{"formula": "Bi8Ge6O23(O2)", "sg": "P1", "xc": "HSE06", "calculated E_g [eV]": 4.6}
{"formula": "TbNi2Si2", "sg": "I4/mmm", "xc": "r2SCAN", "remark": "4f levels left out", "calculated E_g [eV]": 0.0}
{"formula": "Na2Ca6Mn8Si15H3O42(BO3)", "sg": "P1", "xc": "r2SCAN+U", "calculated E_g [eV]": 3.2}
{"formula": "tetragonal Pb3O4", "experiment": "band gap = 2.14 eV (red lead)", "xc": "G0W0 with spin-orbit coupling", "calculated E_g [eV]": 2.5}
{"formula": "NiRu4Al5", "sg": "P4/m", "xc": "r2SCAN", "calculated E_g [eV]": 0.0}
{"formula": "TiCoGa4Al", "sg": "P4/mmm", "xc": "BEEF-vdW", "calculated E_g [eV]": 0.0}
{"formula": "TiTa4C5", "sg": "I4/m", "xc": "r2SCAN", "calculated E_g [eV]": 0.0}
{"formula": "Mg6RhSn10SbO30", "sg": "Cm", "xc": "HSE06", "calculated E_g [eV]": 2.4}
{"formula": "Ag15Cd8SnGe8BSe31", "sg": "P1", "xc": "HSEsol", "calculated E_g [eV]": 0.0}
{"formula": "ThGa", "sg": "I41/amd", "xc": "revTPSS", "calculated E_g [eV]": 0.0}
{"formula": "Cd14TiSe16", "sg": "Pma2", "xc": "HSE06", "calculated E_g [eV]": 1.8}
{"formula": "GdPd15PSe31", "sg": "P1", "xc": "HSE06", "calculated E_g [eV]": 0.6}
{"formula": "ZrNbO4", "sg": "C2/m", "xc": "HSE06", "calculated E_g [eV]": 1.1}
{"formula": "RbCdSF", "sg": "P63mc", "xc": "G0W0 with spin-orbit coupling", "calculated E_g [eV]": 3.7}
{"formula": "Na17Li3H2(CH3)2(CN2)8", "sg": "P1", "xc": "HSE06", "calculated E_g [eV]": 5.0}
{"formula": "Mn9Ga8S20", "sg": "P3m1", "xc": "r2SCAN", "calculated E_g [eV]": 0.6}
{"formula": "ordered CsSbTe0.25SeS0.75", "sg": "P-1", "xc": "r2SCAN+rVV10", "calculated E_g [eV]": 1.7}
{"formula": "RbCu16Hg7Ge7PS32", "sg": "P-42m", "xc": "r2SCANh", "calculated E_g [eV]": 1.0}
{"formula": "Sb6As8Te21", "sg": "P31c", "xc": "r2SCAN+rVV10", "calculated E_g [eV]": 0.6}
{"formula": "Cs2La4IrSi11", "sg": "P-6m2", "xc": "r2SCAN", "calculated E_g [eV]": 0.0}
{"formula": "Cd2TiSn2O8", "sg": "C2/m", "xc": "HSE06", "calculated E_g [eV]": 3.4}
{"formula": "SnF2", "sg": "Pbcn", "xc": "r2SCAN", "calculated E_g [eV]": 3.4}
{"formula": "CsZr3Te2", "sg": "P4/nmm", "xc": "rev-vdW-DF2", "calculated E_g [eV]": 0.0}
{"formula": "SrAg2O4", "sg": "P42/mmc", "xc": "r2SCAN", "calculated E_g [eV]": 1.4}
{"formula": "Zn6SiCl16", "sg": "I-43m", "xc": "HSE06", "calculated E_g [eV]": 5.9}
{"formula": "2H-WTe2", "experiment": "WTe2 (Pmn21): band gap = 0.07 eV (nanostructure, 1 layer, micro-focus laser ARPES at 30-40 K)", "xc": "HSE06", "calculated E_g [eV]": 1.2}
{"formula": "ZnGaAlSiAs4", "sg": "P-421m", "xc": "HSE06", "calculated E_g [eV]": 1.9}
{"formula": "Be11CrSe12", "sg": "Fdd2", "xc": "r2SCANh", "calculated E_g [eV]": 1.6}
{"formula": "(H3O)CdCl2F", "sg": "P-3m1", "xc": "HSE06", "calculated E_g [eV]": 5.0}
{"formula": "Y11GaW12O48", "sg": "P1", "xc": "r2SCAN+U", "calculated E_g [eV]": 1.8}
{"formula": "Ba7CuBi2", "sg": "Cmc21", "xc": "r2SCAN+rVV10", "calculated E_g [eV]": 0.0}
{"formula": "ordered Rb0.5Li0.5O", "sg": "Pnma", "xc": "r2SCAN", "calculated E_g [eV]": 3.1}